Calculated properties

Formula & Symmetry & System & Functional & Remark & Result & experiment \\
\hline
MnCoAlSi & F-43m & +0.75% uniaxial strain along [111] & GGA-PBE & - & unit-cell edge length a 5.645 angstrom; crystal density 6.239 g cm⁻³; average nearest-neighbor distance 2.438 angstrom; shortest Al–X distance (X in the first shell) 2.440 angstrom; maximum distance from Al to its first-shell neighbors 2.456 angstrom; mean transverse strain ε$_{trans}$ -0.192 % & - \\
K$_{2}$PdCl$_{6}$ (potassium hexachloropalladate) & #225 & - & GGA-PBE & - & electron band mass 0.73 m_e & - \\
VMoSe2 & P-3m1 & - & MACE-MPA-0 (machine-learned potential) & - & bulk elastic modulus 80 GPa & - \\
Ba$_{2}$ClP & #166 & +1.6% uniaxial deformation along [11$\bar{2}$0], cell otherwise fixed & HSE06@PBE & - & calculated minimum direct band gap 1.853 eV & - \\
rhombohedral elemental antimony & - & +2.4% biaxial (0001) strain at constant perpendicular cell length & GGA-PBEsol & doubtful: the k-mesh, or the interpolation on it, may be too coarse & electronic density of states near the Fermi level (within about 0.2 eV) 0.069 states/eV per atom & - \\
Ge$_{2}$SbScTe$_{5}$ & #156 & - & rev-vdW-DF2 & - & volume per atom 29.1 Å3/atom & - \\
α-titanium & - & +2.25% uniaxial deformation along [0001], cell otherwise fixed & PET-OMAD-S (machine-learned potential) & - & energy difference ΔE with respect to the unstrained lattice 4.662 meV atom⁻¹; uniaxial normal stress (compression negative) 3.952 GPa & - \\
scandium gallium aluminum oxide ScGa$_{2}$AlO$_{6}$ & #146 & - & BLYP & - & reciprocal of the direction-averaged inverse hole effective mass 2.173 m_e & - \\
Al$_{4}$SSe$_{2}$Te & - & two-dimensional crystal & HSE & doubtful & ionization potential (IP) 6.03 eV & - \\
gold copper iodide AuCu$_{2}$I$_{3}$ & #156 & uniaxially strained by -2.4% along [11$\bar{2}$0] & GLLB-SC & - & reciprocal of the direction-averaged inverse hole effective mass 0.481 m_e & - \\
TiO$_{2}$ (titania) & #227 & +1.2% (001) biaxial strain & GGA-PBEsol & - & volume per atom 24.3 Å3/atom & unstrained TiO2 (P42/mnm): volume 10.39 Å³/atom (300 K, diffraction) \\
Fe$_{2}$GeO$_{5}$ & #36 & - & PBE+U & - & unit-cell edge length a 14.27 angstrom; b 4.956 angstrom; c 5.070 angstrom & - \\